Task: estimate the DD-RSH-CAM with spin-orbit coupling result for Bi12GeO20 [I23, cubic] (on the r2SCAN structure).
Answer: computed band gap 3.94 eV
As measured, it has a band gap of 3.2 eV.

Q: What does r²SCAN0 give for Tl2CeP2S7 [P21/c]?
A: The computed band gap is 4.18 eV.